AlB$_{3}$N$_{4}$ (space group Imm2, No. 44), pressure: 3 GPa
functional: GFN1-xTB (tight binding)
CBM effective mass: 0.74 m0

Ca$_{2}$CuFeO$_{4}$ (space group P4/mmm, No. 123)
functional: rigid-ion Morse (force field)
remark: doubtful: it relaxed to a cell whose proportions differ from the given one's by over 8%
isotropic shear modulus μ (Hill approximation): 71.09 GPa
VRH Young's modulus: 182.2 GPa
C$_{11}$: 359.0 GPa
C$_{12}$: 168.8 GPa
C$_{13}$: 25.21 GPa
C$_{33}$: 201.8 GPa

TaTe4 (space group P4/mcc), -2.4% biaxial strain in the (001) plane
functional: PET-MAD-S 1.6 (machine-learned potential)
average volume per atom: 28.9 Å3/atom
experiment: unstrained TaTe4 (P4cc): volume = 28.89 Å³/atom (diffraction)

CsInO2 (space group P63/mmc)
functional: HSE06@PBE
calculated E$_{g}$: 3.59 eV